Calculated properties

With RPBE, we obtain for a (11-20) slab of Al2PAs (space group R3m, #160) (5.9 Å film) an electron affinity (EA) of 5.03 eV. Calculations on a two-dimensional (2D) nanosheet of 2H-tungsten ditelluride (2 layers) with PBE yield an electron affinity (EA) of 2.88 eV. Calculations on a two-dimensional (2D) nanosheet of InGaSeTe (space group P3m1, #156) (2 layers) with r2SCAN+D3(BJ) (remark: doubtful) yield an electron affinity (EA) of 4.19 eV. With PBEsol, we obtain for the (001) surface of rock-salt LiCl (space group Fm-3m) (12.9 Å film) an electron affinity (EA) of 1.12 eV. With TPSS, we obtain for a (010) slab of LiSrSb (space group Pnma, #62) (9.5 Å film) an electron affinity (EA) of 1.76 eV. Calculations on a thin (001)-oriented layer of sodium chloride (NaCl) (about 14 Å thick) with r2SCAN yield an electron affinity (EA) of 1.09 eV. With r2SCAN, we obtain for a (110) slab of zinc blende gallium arsenide (space group F-43m, #216) (10.2 Å film) an electron affinity (EA) of 4.08 eV. Experiment gives the (110) surface of GaAs (F-43m) an electron affinity of 4.07 eV (single crystal, (110) face, photoelectric threshold minus gap). Calculations on the (11-20) surface of Zn2SSe (space group R3m) (5.8 Å film) with LDA yield an electron affinity (EA) of 3.79 eV. With PBE+D4, we obtain for a (110) slab of zinc blende aluminum antimonide (17.4 Å film) an electron affinity (EA) of 4.26 eV. Experiment gives it an electron affinity of 3.65 eV (single crystal, (110) face, photoelectric threshold minus gap). Calculations on the (001) surface of pyrite-type SnO2 (space group Pa-3) (5.1 Å film) with PBEsol yield an electron affinity (EA) of 6.19 eV. Experimentally, SnO2 (P42/mnm) has an electron affinity of 4.8 eV. With PBE, we obtain for a (110) slab of ZB indium phosphide (8.4 Å film) an electron affinity (EA) of 4.02 eV. As measured, it has an electron affinity of 4.4 eV ((110) face, derived from the photoelectric threshold). With PBE, we obtain for the (110) surface of YScN2 (space group P4/mmm) (11.8 Å film) an electron affinity (EA) of 3.12 eV. With r2SCAN, we obtain for a (11-20) slab of Si2GeSn (space group P3m1, #156) (4.1 Å film, hydrogen-capped) an electron affinity (EA) of 2.53 eV. Calculations on a (11-20) slab of MgZn3S4 (space group P3m1, #156) (5.7 Å film) with HSE06@PBE yield an electron affinity (EA) of 2.96 eV. With r2SCAN+D4, we obtain for a two-dimensional (2D) nanosheet of aluminum chloride (AlCl3) (space group C2/m, #12) (1 layer) an electron affinity (EA) of 1.98 eV. With PBE+rVV10L, we obtain for a (010) slab of herzenbergite (tin monosulfide) (4.0 Å film) an electron affinity (EA) of 3.84 eV. Measurements on SnS (Pnma) find an electron affinity of 3.65 eV (single crystal, 300 K, XPS and IPES).